Calculated properties

- gadolinium copper oxide (I4/mmm): BLYP spin moment of gadolinium 6.79 μB, spin moment of copper 0.00 μB
- calcite-type zinc(II) carbonate: DFT (PBE) lattice parameter c 15.265 Å; vs expt.: a = 4.64, c = 14.98 Å (G0_1 type)
- CaTe2O5 (P21/c): r2SCAN meta-GGA E_f -1.76 eV atom⁻¹
- orthorhombic barium dibromide (Pnma): revTPSS cell volume per atom 34.2 Å^3/atom; vs expt.: volume 33.90 Å³/atom (diffraction)
- rock-salt tantalum monocarbide (Fm-3m): r2SCAN-L cell parameter a 4.476 Å; vs expt.: a = 4.45 Å
- ADA (I-42d), geometry optimized at the r²SCAN-D4 level: r2SCAN meta-GGA optical permittivity ε_opt 2.49
- α-aluminium oxide: rev-vdW-DF2 P-wave velocity 10.6 km/s, transverse acoustic velocity 6.25 km/s, Debye temperature 1003 K; vs expt.: longitudinal speed of sound 10.85 km/s (α-corundum structure, polycrystal, bulk density 3.972 g/cm3), transverse speed of sound 6.4 km/s (ceramic, 298 K, density 3.90 g/cm3), Debye temperature 1029 K (corundum, polycrystal, 298 K, from elastic constants)
- zinc hexathiohypodiphosphate (C2/m): DFT (PBEsol) calculated direct gap Eg^dir 2.36 eV
- B2 MgY (Pm-3m): revPBE+D3 E_f -0.11 eV atom⁻¹; vs expt.: formation enthalpy -0.1306 eV/atom (powder)
- α-germanium monoselenide, after r2SCAN+rVV10 structural relaxation: DFT (PBEsol) (remark: on the structure from r²SCAN+rVV10, of the electrons alone, at long wavelengths) index of refraction 3.90, refractive index anisotropy (Δn) 0.139; vs expt.: refractive index 4.25 (at 589 nm)
- zinc-blende gallium(III) arsenide: MACE-MPA-0 (a learned potential that was trained on PBE), at its own relaxed structure and not DFT's E_f -0.35 eV atom⁻¹; vs expt.: formation enthalpy -17.7 kcal/mol (298 K)
- MgB4 (Pnma): revPBE+D3 cell volume per atom 8.6 Å^3/atom; vs expt.: volume 9.04 Å³/atom (diffraction)